First-principles data

Formula  Symmetry  Case  Method  Result  measured
monoclinic Hf₄Sc₃N₈  C2/m, #12  -  DFT-r2SCAN  volumetric mass density 8.77 g cm⁻³; formation energy ΔE_cp relative to the most competing phases 79 meV atom⁻¹; E_coh per atom 7.02 eV per atom; DOS at the Fermi level 0.11 per eV per atom  -
orthorhombic AlNaO₂  Pbca, #61  -  DFT-r2SCAN  high-frequency dielectric constant 2.53; lowest optical phonon frequency 78 1/cm; maximum zone-center phonon frequency with LO-TO splitting 924 1/cm; dielectric factor 1/ε∞ − 1/ε0 in the Fröhlich coupling 0.257  -
tetragonal Be₂PoTe  I4̄2d, #122  -  DFT-HSE06  theoretical lowest direct bandgap 2.37 eV  -
orthorhombic IrRe₉  Amm2, #38  -  DFT-r2SCAN  compression modulus 393 GPa  -
CaF2-type Al₂Pt  -  -  DFT-r2SCAN  mean atomic volume 17 Å³/atom  volume = 17.20 Å³/atom (diffraction)
B2AsP  I-42d  carriers: electrons  PBEsol, with HSE06's band energies  electron mobility along the highest-mobility axis (full matrix elements) 2800 cm² V⁻¹ s⁻¹; electron mobility perpendicular to the c axis in a tetragonal, trigonal or hexagonal crystal 2800 cm² V⁻¹ s⁻¹; n-type weighted mobility 1100 cm² V⁻¹ s⁻¹; momentum relaxation time τ_m of electrons 360 fs; abs(S) at n_e = 10¹⁸ cm⁻³ (same model) 390 uV/K; HSE06 electron DOS effective mass 0.66 m_e  -
orthorhombic In₂LuS₄  Imma, #74  -  r2SCAN+rVV10  compression modulus 64 GPa  -
TaRuP  F-43m  -  DFT-HSE06  theoretical band gap 1.2 eV  -
orthorhombic Hf₂KCs₃O₆  Ama2, #40  -  DFT-r2SCAN  E_f -2.7 eV per atom  -
orthorhombic Ti₄CN₂  Cmmm, #65  -  anisotropic Eliashberg theory in r2SCAN  T_c (anisotropic Eliashberg, r2SCAN) 0.0 K  -
tetragonal gamma-AlLiO₂  -  -  DFT-r2SCAN  mean atomic volume 10 Å³/atom  volume = 10.43 Å³/atom (345 K, diffraction)
trigonal Be₂Li₅Si₂  P3̄m1, #164  spin-orbit: if heavy  DFT-r2SCAN  ρ(300 K) for 8 nm × 8 nm wire (r2SCAN, SOC-corrected where applicable) 65.7 μΩ cm  -
Hf2Se  P63/mmc  -  DFT-r2SCAN  compression modulus 124 GPa  -
trigonal Sc₈O  P3̄m1, #164  -  r2SCAN, quasi-harmonic to first order  mean linear thermal expansion coefficient at room temperature from r2SCAN 11.1 ppm/°C; r²SCAN mean coefficient of linear thermal expansion (CLTE) between 300 and 1000 K 12.2 ppm/°C; thermodynamic Gruneisen parameter γ_th at room temperature from the r2SCAN meta-GGA 1.23; thermal pressure coefficient αK_T at room temperature calculated with r²SCAN 2.21 MPa/K  -
tetragonal MoTiLiO₄  P4₁22, #91  -  r2SCAN+U  volumetric mass density 4.50 g cm⁻³; formation energy ΔE_cp relative to the most competing phases 6 meV atom⁻¹  -
LaCu2O4  C2/c  start: HSE06  G0W0@HSE06  G₀W₀(HSE06) fundamental gap 2.16 eV; G0W0/HSE06 lowest spin-allowed direct bandgap 2.16 eV; energy separation between spin-up and spin-down conduction band minima from one-shot GW on HSE06 0.05 eV; valence band edge spin splitting (HSE06+G0W0) 0.90 eV  -
delafossite CoAgO₂  R3̄m, #166  -  r2SCAN+U  mean atomic volume 11 Å³/atom  -
tetragonal Mn₂BPN₄  I4̄, #82  temperature: 300  DFT-r2SCAN  four-phonon scattering fraction for heat-carrying modes at room temperature from the Boltzmann transport equation with r2SCAN 3.5 %; r2SCAN BTE mean free path Λ_50 at 50% thermal conductivity accumulation at room temperature 293.9 nm  -
Y3Cu3O8  P21  -  DFT-r2SCAN  compression modulus 131 GPa  -
rhombohedral CsBSe₂  R3̄c, #167  -  DFT-HSE06  theoretical lowest direct bandgap 3.39 eV; volumetric mass density 3.46 g cm⁻³; formation energy ΔE_cp relative to the most competing phases 7 meV atom⁻¹  -
Li5Ti8O16  R-3m  -  DFT-r2SCAN  theoretical band gap 0.0 eV  -
CsRbIn2O3  P213  -  DFT-r2SCAN  mean atomic volume 22 Å³/atom  -
orthorhombic CaAlO₄B  Ccc2, #37  -  DFT-HSE06  theoretical lowest direct bandgap 6.59 eV  -
monoclinic SnPt₂O₆(111̄) surface  P2₁/c, #14  -  DFT-r2SCAN  surface energy 1.4 J/m^2  -